Simulation summary

1. KCd4La [F-43m]: PET-MAD-S 1.6 (machine-learned potential) E_form -0.18 eV atom⁻¹
2. TaS2, nanosheet, +1.5% biaxial strain in its plane: DFT-PBE lowest q = 0 optical phonon frequency ν_opt (minus sign if imaginary) 209.6 cm^-1
3. MnVO4 [Cmmm]: DFT-PBEsol (remark: doubtful) volume 9.4 Å³/atom
4. InAlO3 [P63/mmc], -1% biaxial strain in the (10-10) plane: DFT-r2SCAN energy relative to the unstrained structure 2.237 meV/atom, ⟨σ∥⟩ (tension positive) -3.325 GPa
5. YPb2TaO6 [Amm2]: PET-OMAD-S (machine-learned potential) volume 15.3 Å³/atom
6. Al7N2P3As2 [Imm2]: DFT-PBEsol (remark: doubtful) mh* (harmonic average over directions) 0.366 m0
7. AgNiSn2 [P-3m1]: SevenNet-0 (machine-learned potential) bulk modulus B0 85 GPa
8. ordered Hf0.5Zr0.5O2 [Cmmm], +1.6% uniaxial strain along [001], other dimensions held: DFT-PBEsol static dielectric constant κ 33.9; vs experimental value: Hf0.5Zr0.5O2 (alloy): static permittivity = 61 (10 nm film, 1 kHz, zero bias, oxygen-deficient (0.1 s ozone dose), mixed orthorhombic/tetragonal, small-signal capacitance)
9. ordered Sn0.75Si0.25O2 [C2/m]: PBE+D2 calculated VBM–CBM gap 1.43 eV
10. FeB-type YPt: DFT-r2SCAN average DOS within approximately ±0.2 eV of the Fermi level 0.568 states/eV per atom
11. InAl2PAs2 [Imm2], +2.4% biaxial strain in the (010) plane: DFT-PBE longest P bond length in the first coordination shell 2.612 angstrom, strain perpendicular to the (010) plane -1.304 %
12. HgZn2PAs [P4mm]: LAK average DOS within approximately ±0.2 eV of the Fermi level 0.419 states/eV per atom
13. CdZnW2O8 [P2]: DFT-PBE (remark: doubtful) mh* (harmonic average over directions) 1.211 m0
14. TiW2CN2 [Amm2]: PET-OMat-S (machine-learned potential) E_form -0.52 eV atom⁻¹
15. TiO2 [P3221], +2.4% biaxial strain in the (11-20) plane: GW (G0W0 from PBE) calculated VBM–CBM gap 5.51 eV; vs experimental value: unstrained TiO2 (phase not stated): band gap = 3.2 eV
16. Zn2PCl [P3m1], +1% biaxial strain in the (0001) plane: PBE+D3(BJ) strain perpendicular to the (0001) plane -0.561 %
17. Sc2InBN4 [P2/m]: DFT-r2SCAN (remark: doubtful: it includes the strain energy of another functional's geometry) E_form -1.04 eV atom⁻¹
18. AgInAu2Sn [P3m1]: PET-OMat-S (machine-learned potential) volume 22.8 Å³/atom
19. AlB2 [P6/mmm]: DFT (LDA) density of states at the Fermi level 0.119 states/eV per atom
20. PbGe9 [Imm2], -1.5% uniaxial strain along [100]: DFT-PBE volume 25.4 Å³/atom
21. RuPdGe2 [Pmn21]: DFT-r2SCAN a-axis lattice constant 3.233 angstrom, cell length b 5.753 angstrom, lattice parameter c 6.577 angstrom, ρ 9.577 g cm⁻³, mean nearest-neighbor separation 2.476 angstrom, shortest Pd nearest-neighbour distance 2.454 angstrom
22. TiNiSi2 [P4/mmm]: DFT-PBEsol average DOS within approximately ±0.2 eV of the Fermi level 0.493 states/eV per atom, avg. Fermi velocity vF 4.176 10⁵ m/s
23. MgZn3S4 [P3m1]: DFT-PBEsol calculated VBM–CBM gap 2.22 eV; vs experimental value: Zn0.75Mg0.25S (alloy, P63mc): band gap = 3.95 eV (film, 300 K, optical transmission)
24. AlBNP [P3m1]: DFT-r2SCAN calculated minimum direct band gap 1.701 eV
25. Ca2ZrSnO6 [I4/m]: HSE06@PBE calculated minimum direct band gap 6.121 eV
26. MoTiSTe3 [P3m1]: PBE+D3(BJ) volume 22.9 Å³/atom
27. SrZnNF [P4/nmm]: TPSS volume 14.4 Å³/atom
28. GeTe, nanosheet: HSE06@PBE calculated minimum direct band gap 1.029 eV
29. Sn2HfTiO6 [Fm-3m]: DFT (LDA) mh* (harmonic average over directions) 0.348 m0
30. FeCo2 [R3m]: vdW-DF2 calculated VBM–CBM gap 0.00 eV
31. Mn6AgZnN2 [P4/mmm]: SCAN average DOS within approximately ±0.2 eV of the Fermi level 0.557 states/eV per atom, spin polarization near the Fermi level -6.79 %, largest local magnetic moment (spin contribution) 3.400 μ_B
32. 1T-TiSe2, at 1.5 GPa: r2SCAN+D3(BJ) lowest q = 0 optical phonon frequency ν_opt (minus sign if imaginary) 148.7 cm^-1